compound; symmetry; case; experimental value; functional; remark; result
ZrSSe; P3m1; -; -; LDA; -; hole effective mass mh* harmonically averaged over directions 0.338 m₀
Co-Pd-Ni compound CoPd₂Ni; P4/mmm; (110) in-plane biaxial strain of +1.5%; -; LDA; -; "DOS within ~0.2 eV of EF 1.638 states/eV per atom; spin polarization near EF -79.03 %; highest spin magnetic moment among all atomic sites 1.942 μB"
rhombohedral BTO; -; -; BaTiO3 (P4mm): formation enthalpy -1660 kJ/mol (298 K, Barin's thermochemical tables); PBE; -; E_f -3.1 eV/atom
rock-salt cesium fluoride; Fm3̄m; -; -; LDA; -; hole effective mass mh* harmonically averaged over directions 1.788 m₀
lutetium niobium oxide Lu₃NbO₇; Cmmm; -; -; MACE-MPA-0+D3(BJ) (machine-learned potential); -; E_f -3.5 eV/atom
hafnium molybdenum silicide HfMoSi; P3m1; -; -; r2SCAN; -; "DOS within ~0.2 eV of EF 0.489 states/eV per atom; Fermi velocity averaged over the Fermi surface 4.112 10⁵ m/s"
WMoS₂Se₂; -; sheet; -; HSE06; doubtful; ionization potential (IP) 5.7 eV
SnGe₄STe₄; R3m; +1.5% [112̄0] uniaxial strain; -; rev-vdW-DF2; -; "unit-cell edge length a 4.195 Å; lattice constant c 53.17 Å; density 5.796 g cm⁻³; mean nearest-neighbor separation 2.818 Å; smallest first-neighbour distance of tellurium 2.835 Å; longest center-to-vertex distance in the Te coordination polyhedron 3.225 Å"
Fe-Co-Ni compound Fe₅Co₄Ni; Cmmm; (001) in-plane biaxial strain of +2.4%; -; PET-OMat-S (machine-learned potential); -; "strain energy Es 3.190 meV/atom; average in-plane stress (tensile positive) 1.959 GPa"
Sc3GaO6; R3; on the lattice of In3GaO6; -; PBE; -; computed min. direct gap 3.847 eV
4H-zinc sulphide; P6₃mc; -; ZnS (sphalerite, F-43m): formation enthalpy -1.051 eV/atom (298 K); LDA; doubtful: it includes the strain energy of another functional's geometry; E_f -0.9 eV/atom
tantalum aluminum carbide Ta₃Al₃C₅; P6₃/mmc; -; -; SevenNet-l3i5 (machine-learned potential); -; E_f -0.4 eV/atom